TiNbCo6 in P4/mmm, No. 123, -1.5% biaxial strain parallel to (001) / GGA-PBEsol / volume: 11.1 Å³ per atom
MnFePd3Ni3 in P-4m2, No. 115, -1% biaxial strain parallel to (001) / GGA-PBEsol / lattice constant a: 3.642 Å / lattice constant c: 7.488 Å / density: 10.13 g/cm³ / mean distance to the nearest neighbour: 2.542 Å / shortest distance from Pd to its first shell of neighbours: 2.544 Å / longest distance from Pd to its first shell of neighbours: 2.702 Å
Ti2S2Se, isolated sheet / GGA-PBE / lattice constant a: 3.714 Å / mean distance to the nearest neighbour: 2.355 Å / height between the outermost atoms: 6.662 Å
Cd3SSeTe in P3m1, No. 156, -1.5% biaxial strain parallel to (0001) / LDA / volume: 27.2 Å³ per atom
Zn6GaAl3O12 in Cm, No. 8, -1% biaxial strain parallel to (001) / GGA-PBEsol / hole mass (harmonic mean over directions): 1.216 m_e / energy relative to the unstrained cell: 1.704 meV/atom / mean in-plane stress, positive in tension: -2.242 GPa
Mg2Zn3O5 in Cm, +0.5% uniaxial strain along [100] / LDA / volume: 11.5 Å³ per atom
gallium mononitride, isolated sheet / PW91 / electron affinity: 3.49 eV
Hf3Sn2Se6Te4 in P3m1, No. 156 / vdW-DF (remark: doubtful: it includes the strain energy of another functional's geometry) / formation energy: -0.73 eV per atom
TiTaRu2 in P4/mmm, No. 123 / r²SCAN / density of states within about 0.2 eV of the Fermi level: 0.710 states/eV per atom / mean Fermi velocity: 3.595 10⁵ m/s
ErTlSe2 in R-3m / GGA-PBEsol / mean Fermi velocity: 0.911 10⁵ m/s / largest spin moment on one atom: 2.688 μB
TaNbC2 in Pmm2, No. 25 / GGA-PBEsol / density of states within about 0.2 eV of the Fermi level: 0.808 states/eV per atom / mean Fermi velocity: 3.543 10⁵ m/s / shear modulus (Hill average): 126.6 GPa / Young's modulus (Hill average): 332.9 GPa / Poisson's ratio (Hill average): 0.315 / longitudinal speed of sound in a polycrystal: 6.550 km/s
TaAg in Cmmm / MACE-MPA-0 (machine-learned potential) / bulk modulus: 133 GPa
Be3CS in P3m1, No. 156, -1.2% biaxial strain parallel to (0001) / PBE+D3(BJ) (remark: without LO-TO splitting) / highest zone-center phonon frequency: 754 cm⁻¹
ScBiFe2O6 in R3, no spin / AM05 (remark: doubtful: it includes the strain energy of another functional's geometry) / energy relative to the ferromagnetic start: 365.9 meV per Fe atom
nickel tungsten oxide in Cmmm, No. 65, spin-unpolarized / r²SCAN (remark: doubtful) / density of states within about 0.4 eV of the Fermi level: 0.563 states/eV per atom
Cd4ZnS5 in Imm2, No. 44 / LDA / hole mass (harmonic mean over directions): 0.259 m_e
sphalerite zinc monoselenide / PBE+D3(BJ) (remark: without LO-TO splitting) / highest zone-center phonon frequency: 211 cm⁻¹ [lab value: highest zone-centre phonon = 205 cm⁻¹ (zinc blende, powder, 300 K, Raman scattering)]
TiSn2Se6 in C2/m, No. 12, ε_[010] = -1%, uniaxial / PBE+D3(BJ) / longest distance from Ti to its first shell of neighbours: 2.587 Å / mean transverse strain: 0.366 %
rocksalt titanium(III) nitride, uniaxial [111] strain of -3.6%, laterally clamped / GGA-PBE / density of states within about 0.2 eV of the Fermi level: 0.403 states/eV per atom / mean Fermi velocity: 7.228 10⁵ m/s / energy relative to the unstrained cell: 20.34 meV/atom / uniaxial stress, positive in tension: -18.99 GPa
KLaTi2O6 in Amm2, No. 38, +1% equibiaxial strain in (001), other strain components zero / GGA-PBEsol / calculated smallest direct gap: 2.236 eV
Ga2Al2SnO8 in C2/m, No. 12 / WC (remark: doubtful: it includes the strain energy of another functional's geometry) / formation energy: -2.27 eV per atom
In2GaAlO6 in Cm / LAK (remark: doubtful: it includes the strain energy of another functional's geometry) / formation energy: -2.24 eV per atom
TiCuAl2 in Imm2, No. 44, ε_[010] = +4.5%, uniaxial / EAM (force field) (remark: doubtful: it relaxed to a cell whose proportions differ from the given one's by over 8%) / volume: 16.4 Å³ per atom
L12 Au3Ni, at a pressure of 6 GPa / GGA-PBEsol (remark: without LO-TO splitting) / highest zone-center phonon frequency: 193 cm⁻¹
LiAgGa2S4 in I-42m, No. 121, -1.2% biaxial strain parallel to (001) / PET-OMat-S+D3(BJ) (machine-learned potential) / energy relative to the unstrained cell: 1.619 meV/atom / mean in-plane stress, positive in tension: -1.062 GPa
SnGe3Se4 in P-1 / rev-vdW-DF2 / hole mass (harmonic mean over directions): 0.334 m_e / energy relative to the Pm order: -0.481 meV/atom
GeSb2Se2Te2, isolated sheet, biaxial in-plane strain ε = +3.6% / rev-vdW-DF2 (remark: doubtful) / electron affinity: 6.04 eV
MgZnCu in Imma, +3.6% uniaxial strain along [100] / PBE+D3(BJ) / density of states within about 0.2 eV of the Fermi level: 0.240 states/eV per atom / uniaxial stress, positive in tension: 4.753 GPa
body-centered cubic molybdenum / rSCAN / volume: 15.6 Å³ per atom [lab value: volume = 15.57 Å³/atom (diffraction)]
SnWTe4 in P-6m2, No. 187 / AM05 / density of states within about 0.2 eV of the Fermi level: 0.386 states/eV per atom
ZrMo3Fe3Si6 in Cmm2, No. 35 / r²SCAN (remark: not the ground state) / net magnetic moment: 0.57 μB per atom
cobalt monoaluminide in P-6m2, No. 187 / LDA / net magnetic moment: 0.17 μB per atom